With DFT-r2SCAN, we obtain for SrRhNiGa₂ [No. 119] a phonon contribution to the basal-plane electrical resistivity at room temperature of 23.71 μΩ·cm, a phonon contribution to the c-axis resistivity at room temperature of 11.21 μΩ·cm, an electron-phonon coupling constant λ of 0.239 and a mean free path of electrons at room temperature of 11.59 nm. With DFT-r2SCAN, we obtain for Hf₂CB [No. 129] a phonon contribution to the basal-plane electrical resistivity at room temperature of 9.332 μΩ·cm, a phonon contribution to the c-axis resistivity at room temperature of 16.45 μΩ·cm, an electron-phonon coupling constant λ of 0.322 and a mean free path of electrons at room temperature of 11.46 nm. With DFT-PBEsol, we obtain for AlHfZn [No. 107] (on the lattice of MgHfZn) a phonon contribution to the basal-plane electrical resistivity at room temperature of 28.20 μΩ·cm, a phonon contribution to the c-axis resistivity at room temperature of 42.70 μΩ·cm, an electron-phonon coupling constant λ of 0.651 and a mean free path of electrons at room temperature of 4.072 nm. With DFT-PBEsol, we obtain for SrZn [No. 166] a phonon contribution to the basal-plane electrical resistivity at room temperature of 33.80 μΩ·cm, a phonon contribution to the c-axis resistivity at room temperature of 34.66 μΩ·cm, an electron-phonon coupling constant λ of 0.389 and a mean free path of electrons at room temperature of 6.895 nm. With DFT-PBEsol, we obtain for Ta₄V₂C₃ [No. 156] (on the lattice of Ta4Nb2C3) a phonon contribution to the basal-plane electrical resistivity at room temperature of 36.98 μΩ·cm, a phonon contribution to the c-axis resistivity at room temperature of 37.48 μΩ·cm, an electron-phonon coupling constant λ of 0.195 and a mean free path of electrons at room temperature of 9.981 nm. Calculations on ScZnIn2 [P4/mmm] with DFT-r2SCAN yield a phonon contribution to the basal-plane electrical resistivity at room temperature of 10.15 μΩ·cm, a phonon contribution to the c-axis resistivity at room temperature of 10.34 μΩ·cm, an electron-phonon coupling constant λ of 0.238 and a mean free path of electrons at room temperature of 16.09 nm. Calculations on Y2HfAs3 [P-3m1] (on the lattice of Y2HfP3) with DFT-r2SCAN yield a phonon contribution to the basal-plane electrical resistivity at room temperature of 17.20 μΩ·cm, a phonon contribution to the c-axis resistivity at room temperature of 29.38 μΩ·cm, an electron-phonon coupling constant λ of 0.235 and a mean free path of electrons at room temperature of 11.65 nm. Calculations on AgRu₂ [No. 194] with DFT-PBEsol yield a phonon contribution to the basal-plane electrical resistivity at room temperature of 21.92 μΩ·cm, a phonon contribution to the c-axis resistivity at room temperature of 33.30 μΩ·cm, an electron-phonon coupling constant λ of 1.085 and a mean free path of electrons at room temperature of 3.246 nm. With DFT-r2SCAN, we obtain for Zr2HfC2N [P-3m1] (on the lattice of Zr2NbC2N) a phonon contribution to the basal-plane electrical resistivity at room temperature of 8.980 μΩ·cm, a phonon contribution to the c-axis resistivity at room temperature of 13.36 μΩ·cm, an electron-phonon coupling constant λ of 0.296 and a mean free path of electrons at room temperature of 16.06 nm. Calculations on TiRh₂Li [No. 123] (on the lattice of TiRh2Zn) with DFT-r2SCAN yield a phonon contribution to the basal-plane electrical resistivity at room temperature of 7.482 μΩ·cm, a phonon contribution to the c-axis resistivity at room temperature of 6.948 μΩ·cm, an electron-phonon coupling constant λ of 0.194 and a mean free path of electrons at room temperature of 16.25 nm. With DFT-r2SCAN, we obtain for SrPt₃Al₂ [No. 191] (on the lattice of LaPt3Al2) a phonon contribution to the basal-plane electrical resistivity at room temperature of 27.33 μΩ·cm, a phonon contribution to the c-axis resistivity at room temperature of 4.620 μΩ·cm, an electron-phonon coupling constant λ of 0.297 and a mean free path of electrons at room temperature of 15.03 nm. Calculations on Sc2Ru3Ni [R-3m] with DFT-r2SCAN yield a phonon contribution to the basal-plane electrical resistivity at room temperature of 26.93 μΩ·cm, a phonon contribution to the c-axis resistivity at room temperature of 136.3 μΩ·cm, an electron-phonon coupling constant λ of 0.482 and a mean free path of electrons at room temperature of 6.093 nm. Calculations on AuPd [I41/amd] with DFT-r2SCAN yield a phonon contribution to the basal-plane electrical resistivity at room temperature of 3.199 μΩ·cm, a phonon contribution to the c-axis resistivity at room temperature of 3.921 μΩ·cm, an electron-phonon coupling constant λ of 0.062 and a mean free path of electrons at room temperature of 56.50 nm. In experiments on AuPd (alloy, Fm-3m), the resistivity is 23.53 μΩ cm (293 K, recommended value from a critical evaluation of measurements). With DFT-r2SCAN, we obtain for W₃MoC₄ [No. 187] a phonon contribution to the basal-plane electrical resistivity at room temperature of 10.93 μΩ·cm, a phonon contribution to the c-axis resistivity at room temperature of 14.51 μΩ·cm, an electron-phonon coupling constant λ of 0.164 and a mean free path of electrons at room temperature of 23.38 nm. Calculations on Ta₄ZnGeC₂ [No. 187] (on the lattice of V4ZnGeC2) with DFT-PBEsol yield a phonon contribution to the basal-plane electrical resistivity at room temperature of 23.00 μΩ·cm, a phonon contribution to the c-axis resistivity at room temperature of 43.58 μΩ·cm, an electron-phonon coupling constant λ of 0.530 and a mean free path of electrons at room temperature of 4.803 nm. Calculations on PtAg [No. 194] with DFT-PBEsol yield a phonon contribution to the basal-plane electrical resistivity at room temperature of 3.936 μΩ·cm, a phonon contribution to the c-axis resistivity at room temperature of 4.686 μΩ·cm, an electron-phonon coupling constant λ of 0.196 and a mean free path of electrons at room temperature of 24.76 nm. With DFT-r2SCAN, we obtain for SrCaZn₂Si₂ [No. 164] (remark: doubtful) a phonon contribution to the basal-plane electrical resistivity at room temperature of 74.58 μΩ·cm, a phonon contribution to the c-axis resistivity at room temperature of 261.8 μΩ·cm, an electron-phonon coupling constant λ of 0.202 and a mean free path of electrons at room temperature of 12.77 nm. With DFT-PBEsol, we obtain for Cu3S2 [R32] (remark: doubtful) a phonon contribution to the basal-plane electrical resistivity at room temperature of 134.7 μΩ·cm, a phonon contribution to the c-axis resistivity at room temperature of 179.8 μΩ·cm, an electron-phonon coupling constant λ of 1.133 and a mean free path of electrons at room temperature of 1.154 nm. Calculations on Ru₂Ga₃ [No. 139] (on the lattice of Ru2Al3) with DFT-PBEsol yield a phonon contribution to the basal-plane electrical resistivity at room temperature of 17.52 μΩ·cm, a phonon contribution to the c-axis resistivity at room temperature of 39.63 μΩ·cm, an electron-phonon coupling constant λ of 0.417 and a mean free path of electrons at room temperature of 7.140 nm. With DFT-r2SCAN, we obtain for LaCuNiGe₂ [No. 119] (on the lattice of LaCuAuGe2) a phonon contribution to the basal-plane electrical resistivity at room temperature of 31.97 μΩ·cm, a phonon contribution to the c-axis resistivity at room temperature of 19.52 μΩ·cm, an electron-phonon coupling constant λ of 0.476 and a mean free path of electrons at room temperature of 5.735 nm. With DFT-r2SCAN, we obtain for Sc3C [R-3c] (on the lattice of Sc3O) (remark: doubtful) a phonon contribution to the basal-plane electrical resistivity at room temperature of 250.5 μΩ·cm, a phonon contribution to the c-axis resistivity at room temperature of 190.0 μΩ·cm, an electron-phonon coupling constant λ of 0.663 and a mean free path of electrons at room temperature of 1.002 nm. With DFT-PBEsol, we obtain for AuZn₃ [No. 194] (on the lattice of PdZn3) a phonon contribution to the basal-plane electrical resistivity at room temperature of 4.695 μΩ·cm, a phonon contribution to the c-axis resistivity at room temperature of 4.720 μΩ·cm, an electron-phonon coupling constant λ of 0.283 and a mean free path of electrons at room temperature of 19.88 nm. With DFT-r2SCAN, we obtain for WNi₂Au [No. 123] (on the lattice of WNi2Cu) a phonon contribution to the basal-plane electrical resistivity at room temperature of 7.477 μΩ·cm, a phonon contribution to the c-axis resistivity at room temperature of 8.571 μΩ·cm, an electron-phonon coupling constant λ of 0.272 and a mean free path of electrons at room temperature of 12.84 nm. Calculations on SrRhGeSi2 [I4mm] with DFT-r2SCAN yield a phonon contribution to the basal-plane electrical resistivity at room temperature of 38.75 μΩ·cm, a phonon contribution to the c-axis resistivity at room temperature of 33.72 μΩ·cm, an electron-phonon coupling constant λ of 0.581 and a mean free path of electrons at room temperature of 5.728 nm.